Within PBE+D3, AlBAs2 in P-4m2 is found to have a bulk modulus of 89 GPa. The (100) surface of In3P2As in I4/mmm (5.9 Å film) was studied in DFT-LDA, where its work function equals 4.9 eV. A neutral Ga monovacancy (V_{Ga}) (next to 1 Ga and 3 Te) in ordered GaTe0.5Se0.5 in R3m (28-atom cell, μi = μi(pure element)) was studied in MACE-MPA-0 (machine-learned potential) (remark: doubtful: it includes the strain energy of another functional's geometry), where its formation energy equals 1.8 eV. A Pb-for-Al substitution (Pb_{Al}) (next to 3 As and 1 Sb) in ordered Ga0.2Al0.8As0.6Sb0.4 in Cm (1/12 substitution) was studied in DFT (PBEsol), where its substitution energy equals 1.5 eV. Within DFT-LDA, CsRbO6Cl2 in R3m is found to have a calculated band gap of 5.2 eV. Sc2In2AlN5 in Imm2 was studied in DFT (PBE), where its volume equals 12 Å³/atom. Within DFT (PBEsol), fcc Ni is found to have a volume of 10 Å³/atom. Experimentally, Ni (Fm-3m) has a volume of 10.94 Å³/atom (diffraction). Si substituting for N (next to 6 Al) in ScAl3N4 in Pm-3m (1 in 16) was studied in DFT (PBE), where its net spin moment of the cell equals 0.999 μB and its largest spin moment on one atom equals 0.154 μB. Within RPBE, a (001) slab of monoclinic CuF2 (7.0 Å slab) is found to have a density of states within about 0.2 eV of the Fermi level of 0.703 states/eV per atom. Within PBE+D3(BJ), a neutral Se antisite on the S site (Se_{S}) (site 4 of 5) in ordered MoS1.25Se0.75 in Pm (24-atom host supercell) is found to have a mean outward shift of the defect site's first shell of neighbours of 0.025 Å and a largest shift of a host atom of 0.027 Å. A nanosheet of WO2F2 in Cmcm (thickness 1 layer) was studied in DFT-LDA, where its electron affinity equals 6.6 eV. A (100) slab of Cr3Fe2 in C2/m (17.1 Å slab) was studied in MEAM (force field), where its surface energy equals 2.3 J/m2. The (10-10) surface of ZrSiC2 in P63mc (8.5 Å film) was studied in r2SCAN meta-GGA, where its electron affinity equals 2.8 eV. A neutral Si vacancy (site 1 of 2) in Si2SnGeO8 in Cmm2 (24-atom cell, from the pure elements) was studied in r2SCAN meta-GGA, where its formation energy equals 14.5 eV. Na2Bi2Se3S in Imm2 was studied in DFT-LDA (remark: doubtful: the k-points may have missed a band edge, or a crossing of bands), where its hole mass (harmonic mean over directions) equals 0.113 m_e. Within DFT (PBEsol), a nanosheet of Pb3GeSSe2Te (remark: doubtful) is found to have an electron affinity of 3.5 eV. Within DFT (PBEsol), a neutral Fe antisite on the B site (Fe_{B}) in Fe2B in I4/mcm (in the iron-rich limit, using a cell of 24 atoms) is found to have a formation energy of 1.7 eV. A neutral Li vacancy (site 1 of 2) in Li2TaNbS6 in R3 (30-atom cell) was studied in HSEsol, where its calculated gap between filled and empty levels equals 0.000 eV. Within r²SCAN+D3(BJ), Cs2LiGaCl6 in R-3m is found to have a hole mass (harmonic mean over directions) of 1.605 m_e. The (100) surface of D023 ZrAl3 in I4/mmm (10.0 Å film) was studied in DFT (PBEsol), where its surface energy equals 1.9 J/m2. A neutral Si antisite on the Nb site (Si_{Nb}) in NbSiC2 in P3m1 (36-atom cell, μi = μi(pure element)) was studied in DFT (PBEsol), where its formation energy equals -0.5 eV. Ta substituting for Nb in NbNi3 in Pmmn (1 in 8) was studied in r2SCAN meta-GGA, where its density of states within about 0.4 eV of the Fermi level equals 0.614 states/eV per atom. A (010) slab of Ga2AlP3 in Imm2 (11.7 Å slab) was studied in MS2, where its electron affinity equals 4.4 eV. A Ti-for-In substitution (Ti_{In}) (4-fold site) in In2CS in P3m1 (1 in every 18, with +1% equibiaxial strain parallel to (0001) in the ordered crystal's frame) was studied in DFT (PBEsol), where its lattice constant a equals 3.828 Å, its lattice constant c equals 6.533 Å, its mean distance from the doped site to its nearest neighbour equals 1.927 Å and its change in volume per atom equals -0.829 %. A nanosheet of 1T-HfS2 (2L) was studied in DFT (PBE), where its ionization energy equals 6.5 eV. Within DFT-LDA, Sb substituting for Te in TiMoS2Te2 in P-6m2 (1 in 8) (remark: doubtful: it includes the strain energy of another functional's geometry) is found to have a substitution energy of 0.9 eV. Within DFT (PBE), a neutral Ge antisite on the C site (Ge_{C}) (site 2 of 5) in Si6C5Ge in P1 (24-atom cell, μi = μi(pure element)) (remark: doubtful) is found to have a formation energy of 3.9 eV. The (010) surface of GeCSi6 in Cm (7.3 Å film) was studied in r2SCAN meta-GGA, where its electron affinity equals 5.0 eV. Within DFT (PBE), a (110) slab of half-Heusler MgCuSn (6.6 Å slab) is found to have a calculated band gap of 0.0 eV. A (010) film of ScInN2 (about 8 Å thick ({110} on the underlying cubic axes), with Al for the outermost Sc) was studied in HSE06 hybrid DFT, where its calculated band gap equals 0.0 eV. Within r2SCAN meta-GGA, the (001) surface of TaW2 in Fmmm (6.8 Å film) (remark: doubtful: it includes the strain energy of another functional's geometry) is found to have a surface energy of 3.6 J/m2. A (100) slab of Cd3SeTe2 in Imm2 (9.0 Å slab) was studied in DFT (PBEsol), where its mean distance to the nearest neighbour equals 2.653 Å, its distance between the film's outermost nuclei equals 7.343 Å and its shortest distance between two atoms equals 2.577 Å.